When CsKAsH [P3m1] (on the lattice of CsKPH) is calculated with BEEF-vdW (remark: without LO-TO splitting), the highest Γ-point phonon frequency is 1873 cm^-1.
When VSe [P63/mmc] is calculated with r²SCAN (remark: not the ground state), the cell volume per atom is 19.3 Å^3/atom. Experimentally, it has a volume of 16.59 Å³/atom (diffraction).
When tetragonal Co2HfGe2 [I4/mmm] is calculated with WC, the theoretical energy band gap is 0.00 eV.
When trigonal CaCu2As2 [P-3m1] is calculated with HSE (remark: without LO-TO splitting), the highest Γ-point phonon frequency is 213 cm^-1.
We ran r²SCAN on tetragonal SrFe2SiP [I4mm] (on the lattice of CaFe2SiP) and found that its average distance from each atom to its closest neighbor is 2.359 Å and its Sr-site bond length averaged over the 22 nearest neighbours is 3.266 Å.
We ran rVV10 on In2Se5S [P1] (remark: without LO-TO splitting) and found that its highest Γ-point phonon frequency is 268 cm^-1.
When cubic LiZrPdGa [F-43m] is calculated with DFT-LDA, the cell volume per atom is 14.9 Å^3/atom.
When tetragonal Zr6Ti4ZnAg [I4/mmm] is calculated with r²SCAN, the formation energy from the elements is -0.02 eV/atom.
When orthorhombic CsRbLi2Cl4 [Amm2] is calculated with HSE, the theoretical energy band gap is 6.52 eV.
When HfZrS4 [P2/m] (-3% uniaxial strain along [010]) is calculated with r2SCAN+rVV10, the total energy per atom referenced to zero strain is 9.495 meV/atom and the uniaxial stress (tension positive) is -4.530 GPa.
When hexagonal Zr5TiO6 [P-6] is calculated with AM05, the cell volume per atom is 12.2 Å^3/atom.
When MnFeAl [P4/nmm] is calculated with GGA-PBEsol, the lattice constant a is 2.799 Å, the c is 8.727 Å, the calculated density is 6.694 g/cc and the average distance from each atom to its closest neighbor is 2.394 Å.
When CdNiC2O6 [R-3] (+1% biaxial strain in the (0001) plane) is calculated with HSE, the wavenumber of the lowest-lying optical phonon at the Brillouin zone centre (negative if imaginary) is 136.9 cm^-1.
We ran r²SCAN on HfSn3O8 [P-4m2] (-1.5% uniaxial strain along [001]) and found that its cell volume per atom is 13.7 Å^3/atom.
We ran r2SCAN+D4 on triclinic copper selenite [P-1] (remark: not the ground state) and found that its largest atomic spin magnetic moment is 0.668 μB. Experimentally, CuSeO3 (P21/c) has an ordered moment of 0.73 μB (for Cu, the larger of two copper sites' moments, at 1.5 K, by neutron diffraction, on a powder and a single crystal).
When monoclinic Mg3Zr2TiN6 [C2/m] is calculated with HSE, the calculated density is 4.951 g/cc, the average distance from each atom to its closest neighbor is 2.153 Å, the lattice constant a is 5.437 Å, the b-axis length is 9.425 Å, the c is 5.381 Å and the conventional-cell β is 109.6 deg.